formula & space group & system & lab value & method & remark & result \\
\hline
CoSn$_2$ (cobalt distannide) & #140 & substitutional Mn on the Co site (Mn$_{Co}$), 1 in 8 & - & PBEsol & - & energy of substitution 0.38 eV \\
Sc$_5$Sb$_4$S & #139 & - & - & optB88-vdW & doubtful: it includes the strain energy of another functional's geometry & formation energy from the elements -1.20 eV/atom \\
CoPt$_4$Ni$_3$Si$_8$ & #6 & neutral Pt vacancy defect (v$_{Pt}$) (site 1 of 4), 32-atom cell & - & HISS & - & electronic DOS in a window of about ±0.4 eV centered on the Fermi energy 0.175 states/eV per atom \\
NbPd5Al & P4/mmm & neutral Pd-on-Al antisite, 28-atom cell, from the pure elements & - & PBEsol & - & E$_f$ 2.46 eV \\
ZrTiAg & #129 & - & - & PET-OMat-S (machine-learned potential) & - & elastic tensor component C$_{44}$ 45.63 GPa; Poisson's ratio (Hill) 0.351; isotropic aggregate V$_P$ 4.480 km s⁻¹; speed of sound (shear waves, polycrystal) 2.145 km s⁻¹; elastic-constant Debye temperature T$_D$ 267.5 K \\
Mg$_2$Pb$_2$Se$_3$Te & #1 & neutral Pb vacancy defect (v$_{Pb}$) (next to 4 Se and 2 Te), 32-atom cell, from the pure elements & - & HSE06 & doubtful: it includes the strain energy of another functional's geometry & E$_f$ 2.42 eV \\
theta-Al$_2$Cu & - & substitutional Ti on the Cu site (Ti$_{Cu}$), 12.5% Ti & - & TM & - & electronic DOS in a window of about ±0.4 eV centered on the Fermi energy 0.386 states/eV per atom \\
(001)-oriented Nb$_3$Ga$_2$C surface & #213 & 3.5 Å film & - & r2SCAN & - & E$_{surf}$ 2.52 J m-2 \\
(100)-oriented Cr$_2$AlB$_2$ MAB phase surface & - & 4.4 Å film & - & r2SCAN+rVV10 & doubtful & E$_{vac}$ − E$_F$ 4.45 eV \\
Ba$_5$SrTiO$_8$ & #71 & - & - & OFR2 & doubtful: it includes the strain energy of another functional's geometry & E$_{mix}$ (ref. Sr$_6$TiO$_8$ and Ba$_6$TiO$_8$, both Fm$\bar{3}$m) 10.24 meV/atom \\
TaIr & #51 & - & volume = 15.47 Å³/atom (diffraction) & PBEsol & - & volume per atom 15.7 Å³/atom \\
BaSrNCl & #160 & neutral O interstitial (O$_{i}$), 28-atom cell, from the pure elements & - & LDA & doubtful: it includes the strain energy of another functional's geometry & E$_f$ -3.39 eV \\
In$_2$Al$_2$PSb$_3$ & #1 & substitutional As on the Sb site (As$_{Sb}$) (site 1 of 3), 1 in 12 & - & r2SCAN & - & lattice parameter a 4.361 Å; b-axis length 7.529 Å; cell parameter along the c axis 7.561 Å; average distance from the dopant site to its 4 nearest neighbors 2.579 Å; lattice volume change on a per-atom basis -1.445 % \\
Ag$_2$TeI$_6$ & - & 2D sheet & - & EV93 & - & CBM depth below vacuum 3.89 eV \\
MgIr8 & I4/mmm & - & - & HSE06 & - & calculated energy band gap 0.00 eV \\
Sc$_6$S$_5$ & #12 & - & - & PET-OMAD-S (machine-learned potential) & without LO-TO splitting & highest-frequency Γ mode without LO–TO splitting 370 cm^-1 \\